Calculated properties

CdI2-type zirconium diselenide by rVV10 -> lattice parameter along the a axis 3.826 angstrom, c lattice constant 6.190 angstrom; vs lab value: a = 3.77, c = 6.138 Å (octahedral coordination)
antimony arsenide (SbAs) [R3m] by rVV10 -> lattice parameter along the a axis 4.141 angstrom, c lattice constant 11.322 angstrom; vs lab value: a = 4.066, c = 10.889 Å (single crystal, 295 K, single-crystal X-ray diffraction)
beta-beryllium iodide by LDA -> lattice parameter along the a axis 11.795 angstrom, c lattice constant 21.130 angstrom; vs lab value: a = 12.19, c = 21.325 Å (diffraction)
AlCl3 [C2/m] by r2SCANh -> lattice parameter along the a axis 5.954 angstrom, length of lattice vector b 10.308 angstrom, c lattice constant 6.372 angstrom, angle β between lattice vectors a and c 107.55 °; vs lab value: a = 5.914, b = 10.234, c = 6.148 Å (diffraction structure refinement, on the paper's own axes)
tetragonal zircon BiVO4 [I41/amd] by RPBE -> lattice parameter along the a axis 7.491 angstrom, c lattice constant 6.506 angstrom; vs lab value: a = 7.3, c = 6.457 Å (zircon)
rock-salt ytterbium monotelluride by rev-vdW-DF2 -> lattice parameter along the a axis 6.231 angstrom; vs lab value: a = 6.361 Å (NaCl type, 298 K)
C14 Os$_2$Y by MS2 -> lattice parameter along the a axis 5.257 angstrom, c lattice constant 8.817 angstrom; vs lab value: a = 5.303, c = 8.786 Å (MgZn2 type)
antifluorite sodium selenide by PBEsol -> lattice parameter along the a axis 6.773 angstrom; vs lab value: a = 6.809 Å (antifluorite)
strontium aluminum niobate (Sr$_2$AlNbO$_6$) [Fm$\bar{3}$m] by r2SCANh -> lattice parameter along the a axis 7.768 angstrom; vs lab value: a = 7.786 Å (experimental cell edge)
hexagonal perovskite MgBa$_3$Sb$_2$O$_9$ by LDA -> lattice parameter along the a axis 5.763 angstrom, c lattice constant 14.273 angstrom; vs lab value: a = 5.844, c = 14.409 Å (diffraction)
L12 Cu$_3$Pt by r2SCAN -> lattice parameter along the a axis 3.682 angstrom; vs lab value: a = 3.717 Å (cubic)
SnTiRh$_2$ [I4/mmm] by vdW-DF3-opt2 -> lattice parameter along the a axis 4.112 angstrom, c lattice constant 7.340 angstrom
zircon-type scandium orthophosphate [I4$_1$/amd] by BEEF-vdW -> lattice parameter along the a axis 6.680 angstrom, c lattice constant 5.833 angstrom; vs lab value: a = 6.573, c = 5.792 Å (powder X-ray diffraction)
Sn$_3$Lu$_5$ [P6$_3$/mcm] by vdW-DF2 -> lattice parameter along the a axis 8.928 angstrom, c lattice constant 6.540 angstrom
monoclinic europium(III) phosphate by vdW-DF-cx -> lattice parameter along the a axis 6.369 angstrom, length of lattice vector b 6.911 angstrom, c lattice constant 8.057 angstrom, angle β between lattice vectors a and c 126.33 °; vs lab value: b = 6.864 Å (powder X-ray diffraction, on the paper's own axes)
SrNa$_2$GeS$_4$ [R3c] by r2SCANh -> lattice parameter along the a axis 23.652 angstrom, c lattice constant 6.938 angstrom; vs lab value: a = 23.543, c = 6.946 Å (296 K, diffraction)
RbSb [P2$_1$2$_1$2$_1$] by r2SCANh -> lattice parameter along the a axis 7.229 angstrom, length of lattice vector b 7.411 angstrom, c lattice constant 12.898 angstrom; vs lab value: a = 7.197, b = 7.315, c = 12.815 Å (diffraction, on the paper's own axes)
carobbiite (potassium fluoride) by r2SCAN+D3 -> lattice parameter along the a axis 5.284 angstrom; vs lab value: a = 5.35 Å (single crystal)
cubic Laves phase Al$_2$Gd by RPBE -> lattice parameter along the a axis 7.982 angstrom; vs lab value: a = 7.9 Å (powder)
tarapacaite (potassium chromate(VI)) by rev-vdW-DF2 -> lattice parameter along the a axis 7.641 angstrom, length of lattice vector b 5.868 angstrom, c lattice constant 10.346 angstrom; vs lab value: a = 5.92 Å (oP28, on the paper's own axes)
mullite-type Ga$_4$Bi$_2$O$_9$ by r2SCAN0 -> lattice parameter along the a axis 7.935 angstrom, length of lattice vector b 8.241 angstrom, c lattice constant 5.861 angstrom; vs lab value: a = 7.93, b = 8.305, c = 5.898 Å (300 K, diffraction, on the paper's own axes)
NZP-type RbTi$_2$P$_3$O$_{12}$ by r2SCAN -> lattice parameter along the a axis 8.335 angstrom, c lattice constant 23.659 angstrom; vs lab value: a = 8.35, c = 23.43 Å (rhombohedral)
Cu$_2$PbO$_2$ [C2/c] by SCAN -> lattice parameter along the a axis 8.106 angstrom, length of lattice vector b 8.287 angstrom, c lattice constant 6.027 angstrom, angle β between lattice vectors a and c 132.65 °; vs lab value: a = 8.223, b = 8.289, c = 6.015 Å (diffraction, on the paper's own axes)
rock-salt rubidium chloride by revPBE -> lattice parameter along the a axis 6.881 angstrom; vs lab value: a = 6.54 Å
cadmium antimonide (CdSb) [Pbca] by LDA -> lattice parameter along the a axis 6.378 angstrom, length of lattice vector b 8.139 angstrom, c lattice constant 8.447 angstrom; vs lab value: a = 6.47 Å (300 K, on the paper's own axes)
CaC2-type gadolinium dicarbide by PBE+D3 -> lattice parameter along the a axis 3.691 angstrom, c lattice constant 6.230 angstrom; vs lab value: a = 3.718, c = 6.275 Å (α, tetragonal CaC2 type)
V$_5$Ge$_3$ [I4/mcm] by RPBE -> lattice parameter along the a axis 9.643 angstrom, c lattice constant 4.882 angstrom; vs lab value: a = 9.55, c = 4.83 Å (W5Si3 type)
alpha-tin(II) sulfide by vdW-DF-cx -> lattice parameter along the a axis 11.142 angstrom, length of lattice vector b 3.998 angstrom, c lattice constant 4.253 angstrom; vs lab value: a = 11.188, b = 3.977, c = 4.318 Å (295 K, powder XRD, on the paper's own axes)
rock-salt europium(II) telluride by optB88-vdW -> lattice parameter along the a axis 6.507 angstrom; vs lab value: a = 6.594 Å (NaCl type, 298 K)
C15 Rh$_2$Sm by SCAN -> lattice parameter along the a axis 7.516 angstrom; vs lab value: a = 7.537 Å (powder X-ray diffraction at room temperature)
MoAg$_2$I$_4$O$_{14}$ [C2/c] by r2SCAN -> lattice parameter along the a axis 12.576 angstrom, length of lattice vector b 5.692 angstrom, c lattice constant 17.514 angstrom, angle β between lattice vectors a and c 99.21 °
Nb$_3$Se$_5$Cl$_7$ [P2$_1$/m] by SCAN -> lattice parameter along the a axis 7.905 angstrom, length of lattice vector b 12.694 angstrom, c lattice constant 8.291 angstrom, angle β between lattice vectors a and c 108.09 °